SevenNet-l3i5 (machine-learned potential) run on TiSiC₂ (P6₃mc), ε_[1-100] = -4.5%, uniaxial finished: strain-induced change in total energy = 14.47 meV atom⁻¹, longitudinal stress in uniaxial tension (+) or compression (−) = -8.464 GPa
PBE+D3 run on AuTe₂I (Pmma), ε_[010] = -2.4%, uniaxial (remark: doubtful) finished: density of states within about 0.2 eV of the Fermi energy = 0.188 states/eV per atom
WC run on Li₈PbO₆ (R-3), ε_[0001] = +1.6%, uniaxial finished: computed direct band gap = 2.533 eV
HSE06@PBE run on BaCO₃ (Pnma) finished: computed VBM–CBM gap = 6.1 eV
PBE+D3(BJ) run on TiPd₄AlI₂ (Imm2), biaxially strained by +2.4% in the (001) plane finished: unit-cell parameter a = 3.945 Å, lattice parameter b = 4.150 Å, c lattice constant = 19.84 Å, density = 7.713 g/cm³, average nearest-neighbor distance = 2.638 Å, distance from palladium to the closest atom in its first coordination shell = 2.522 Å
HSE06@PBE run on hexagonal GeO₂, ε_biax = +2.4% in the (0001) plane, all other strains zero finished: computed VBM–CBM gap = 4.9 eV [experimental value: unstrained GeO2 (hexagonal, quartz type, P3121): band gap 6.6 eV]
PET-OMat-S (machine-learned potential) run on ZrGe₃O₈ (C222), biaxially strained by +0.5% in the (001) plane finished: average volume per atom = 12 Å^3/atom
PBEsol run on Mn₂Fe₂PdNi₃ (P4mm), ε_[001] = -0.75%, uniaxial finished: density of states within about 0.2 eV of the Fermi energy = 0.796 states/eV per atom, spin polarisation of the electronic states near the Fermi level = -45.38 %, maximum local spin moment = 3.445 μ_B, strain-induced change in total energy = 0.209 meV atom⁻¹, longitudinal stress in uniaxial tension (+) or compression (−) = -0.919 GPa
PBEsol run on ZrWC₂ (P-6m2) finished: average volume per atom = 12 Å^3/atom
PBE run on ordered Ga₀.₈Al₀.₂P (R3m) finished: density = 3.669 g/cm³, average nearest-neighbor distance = 2.382 Å, unit-cell parameter a = 3.893 Å, c lattice constant = 47.66 Å, ⟨d_NN⟩ (Ga site, 4-fold coordination) = 2.384 Å
LAK run on spinel MgCr₂S₄ finished: total magnetic moment per atom = 0.9 μB per atom
r2SCAN+rVV10 run on r-BN finished: average volume per atom = 9 Å^3/atom [experimental value: BN (F-43m): volume 5.91 Å³/atom (diffraction)]
PBE+D3(BJ) run on Hf₃S₃Te₂Se (P31m), under uniaxial strain of +2% in the [11-20] direction, other dimensions fixed (remark: doubtful) finished: density of states within about 0.2 eV of the Fermi energy = 0.066 states/eV per atom
PBEsol run on Fe₄Co (R-3m), biaxially strained by -1.2% in the (0001) plane (remark: doubtful) finished: lattice strain perpendicular to the (0001) planes = 0.528 %
LAK run on AuAg₃ (Pmmn), ε_[010] = +2.4%, uniaxial finished: computed VBM–CBM gap = 0.0 eV
revPBE+D3(BJ) run on Al4Sb3As (P-43m) finished: effective mass of electrons = 0.17 m0
PBE+D3(BJ) run on NbSnS3Se (P3m1) finished: formation energy = -0.7 eV atom⁻¹
HSE06 run on LaLuTa2O8 (P2) finished: computed VBM–CBM gap = 5.6 eV
TASK run on wurtzite GaP (P63mc) finished: reciprocal of the direction-averaged inverse hole effective mass = 0.299 m0 [experimental value: GaP (F-43m): hole mass 0.67 m_e (300 K)]
PBE run on SbAgSn₂Al₂ (P-6m2) finished: average volume per atom = 23 Å^3/atom
r2SCAN+SOC run on B11 ZrAg (P4/nmm) finished: average volume per atom = 20 Å^3/atom [experimental value: volume 19.85 Å³/atom (diffraction)]
r2SCAN run on In₄Ga₂P₃As₃ (Cm), ε_[001] = +2%, uniaxial finished: unit-cell parameter a = 13.72 Å, lattice parameter b = 4.104 Å, c lattice constant = 11.97 Å, density = 5.020 g/cm³, average nearest-neighbor distance = 2.467 Å, distance from phosphorus to the closest atom in its first coordination shell = 2.368 Å
HSE06 run on ZrSnS₄ (P2/m), under an applied pressure of 0.5 GPa finished: computed direct band gap = 1.249 eV
PW91 run on omega-phase Nb finished: second-order elastic constant C44 = -5.13 GPa
EAM (force field) run on Fe3Co2Pd (P-3m1) finished: second-order elastic constant C44 = 54.13 GPa
r2SCAN run on Ta₃W₂Cr₃N₄ (P4mm) finished: density of states within about 0.4 eV of the Fermi energy = 0.346 states/eV per atom
PET-OMat-S (machine-learned potential) run on PtAsF, sheet, +3% uniaxial strain in its plane, at right angles to a shortest lattice vector, other dimensions held finished: strain-induced change in total energy = 4.011 meV atom⁻¹, in-plane uniaxial stress (+ tensile, − compressive) = 1.290 N/m
PBEsol run on BaSnHf2O6 (Pmm2) (remark: doubtful) finished: reciprocal of the direction-averaged inverse hole effective mass = 2.306 m0
PET-OMAD-S (machine-learned potential) run on Sr₂Zr₂Sb₃Cl₃ (Amm2) finished: formation energy = -1.2 eV atom⁻¹
HSE06 run on ZrSeTe, atomically thin sheet (remark: doubtful) finished: E_vac − E_CBM = 5.1 eV
PBEsol run on Cu2AgAl (Fm-3m) finished: formation energy = -0.1 eV atom⁻¹
r2SCAN+rVV10 run on GaBNSb (P3m1) (remark: doubtful) finished: average Fermi velocity = 9.416 10⁵ m/s